DFT results

Crystal	Space group	System	experiment	Theory	Remark	Result
Cu5WSi4	P4/mmm	-	-	DFT-PBEsol	-	formation energy 0.2 eV/atom
CaCu2SiSe3Te	Cm	Cm chemical order, 54% hetero-pairs	-	DFT-PBEsol	-	volume 23 Å³/atom
La4RhAg3	Pmm2	(100)-plane biaxial strain: -2.25%, cell clamped out of plane	-	DFT-r2SCAN	-	density of states within about 0.2 eV of the Fermi level 0.825 states/eV per atom; energy relative to the unstrained cell 12.08 meV/atom; mean in-plane stress, positive in tension -3.276 GPa
FeIn3	P4_2/mnm	-	-	DFT-HSE06	doubtful: a missing or small moment may come from starting with too little spin, or none	formation energy 0.4 eV/atom
chalcopyrite CuGaTe2	-	uniaxial strain ε = -0.5% along [110]	CuGaTe2 (I-42d): hole mass 0.65 m_e (powder, doped, 300 K, density-of-states mass from measured Seebeck and Hall data)	DFT-r2SCAN	-	hole mass (harmonic mean over directions) 0.191 m_e; energy relative to the unstrained cell 0.166 meV/atom; uniaxial stress, positive in tension -0.387 GPa
Ti2SiMoC4	P3m1	-	-	DFT-PBEsol	-	density of states within about 0.2 eV of the Fermi level 0.281 states/eV per atom; shear modulus (Hill average) 57.51 GPa; Young's modulus (Hill average) 157.2 GPa; elastic constant C11 299.1 GPa; elastic constant C12 142.9 GPa; elastic constant C13 138.1 GPa
ScNbMnFe	P4/nmm	-	-	DFT-PBEsol	-	density 7.235 g/cm³; mean distance to the nearest neighbour 2.609 Å
CdZn4Te5	R-3m	-	-	PET-OMAD-S (machine-learned potential)	without LO-TO splitting	highest zone-center phonon 140 cm-1
Bi2InS4I	C2/m	(001) plane strained biaxially by +1.5%	-	DFT-r2SCAN	-	longest distance from I to its first shell of neighbours 4.288 Å; strain normal to the (001) plane -0.946 %
Ni2Se	Cmcm	-1% uniaxial strain along [001]	-	rVV10	-	volume 16 Å³/atom
Cd4MgSe5	I-4	-	-	r2SCANh	-	calculated band gap 2.0 eV
Ca2TaPbO6	R3	-	-	DFT-PBEsol	-	formation energy -2.5 eV/atom
NiAgF4	Cmmm	-	-	DFT-r2SCAN	doubtful: the cells may be in different spin or electronic states, so their differences needn't come from the stated change	density of states within about 0.2 eV of the Fermi level 0.338 states/eV per atom
HfZrVS6	P312	-	-	r2SCAN+D3(BJ)	-	formation energy -1.5 eV/atom
PbBiSbTe4	P2_1/m	-	-	r2SCANh	-	calculated band gap 1.0 eV
Zr4Mo4SiGe3	Pm	-	-	DFT-HSE06	-	formation energy -0.7 eV/atom
LiAuH2	R-3m	-	-	GW (G0W0 from r2SCAN)	-	calculated band gap 0.9 eV
Mg2YPO6	R3	-	-	rSCAN	-	formation energy -2.9 eV/atom
hexagonal Ta2N	P-31m	uniaxial strain ε = +2.4% along [1-100]	-	DFT-HSE06	-	volume 13 Å³/atom
Sn2S3Se	P-1	(001) plane strained biaxially by -1.2%	-	PBEsol0	-	calculated band gap 2.1 eV
InBN2	P3m1	keeping the GaBN2 lattice	-	DFT-PBEsol	-	mean distance to the nearest neighbour 1.611 Å; mean distance from the In site to its 4 nearest neighbours 1.952 Å
MgGa2SnO6	R3	-	-	r2SCAN0	-	calculated smallest direct gap 5.624 eV; median energy of the optical transitions 12.88 eV
Sn4AtI7	Cm	-	-	rVV10	-	calculated smallest direct gap 1.468 eV
SrMn2N3	Cmcm	-2.25% biaxial strain in the (010) plane	-	DFT-r2SCAN	doubtful	energy relative to the unstrained cell 3.707 meV/atom